Simulation summary

MgNiPBr [Pmm2] was studied in PBE, where its DOS within ~0.2 eV of EF equals 0.701 states/eV per atom and its mean carrier speed at the Fermi energy equals 3.236 10⁵ m/s.
Experiment gives CoPt (P4/mmm) a = 2.691, c = 3.684 Å (diffraction). Experiment gives CoPt (phase not stated) a density of 15.7 g/cm³ (X-ray density). Within PBEsol, L10 CoPt [P4/mmm] is found to have a ρ of 16.33 g/cm³, a mean NN distance of 2.623 Å, an a-axis length of 2.656 Å, a cell length c of 3.662 Å and a shortest Pt–X distance (X any atom) of 2.623 Å.